DFT results

PBE run on karrooite (MgTi2O5) (Cmcm) finished: a-axis length = 3.747 Å, b lattice parameter = 9.802 Å, c-axis length = 10.11 Å, crystal density = 3.579 g cm⁻³, mean nearest-neighbour (NN) spacing = 1.896 Å, minimum interatomic distance = 1.808 Å [measured: a = 3.745, b = 9.749, c = 9.991 Å (powder XRD, on the paper's own axes), density = 3.66 g/cm³ (theoretical full density)]
PBE+D3(BJ) run on TiSnS3Se (P3m1), Te on the Se site, substitution level 1/4 finished: a-axis length = 3.567 Å, c-axis length = 11.86 Å, doped-site bond distance d_avg, averaged over the 3 nearest neighbours = 2.801 Å, relative variation of the volume per atom = 1.895 %
r²SCAN+rVV10 run on 6R-PbI2, ultrathin sheet, 1-layer slab finished: cleavage energy = 0.17 J m⁻²
MACE-MPA-0 (machine-learned potential) run on Cr3Si-type Nb3Sb finished: formation enthalpy = -0.31 eV per atom
AM05 run on In2NAs(11-20) surface (P3m1), film thickness 7.7 Å finished: valence band maximum below the vacuum level = 4.78 eV
PBE run on ZnPt, slab model of the (001) surface, about 7 Å thick, with cadmium in place of the outermost platinum finished: E_vac − EF = 3.80 eV
PET-MAD-S 1.6 (machine-learned potential) run on zincblende Si0.5Ge0.5 (F-43m) finished: maximum phonon frequency at Γ (simulation cell) = 411.2 cm^-1, mixing energy relative to Si and Ge in the Fd-3m structure = 9.045 meV atom⁻¹
r2SCAN run on LiAg2Al (Fm-3m) finished: a-axis length = 6.274 Å [measured: a = 6.316 Å (diffraction)]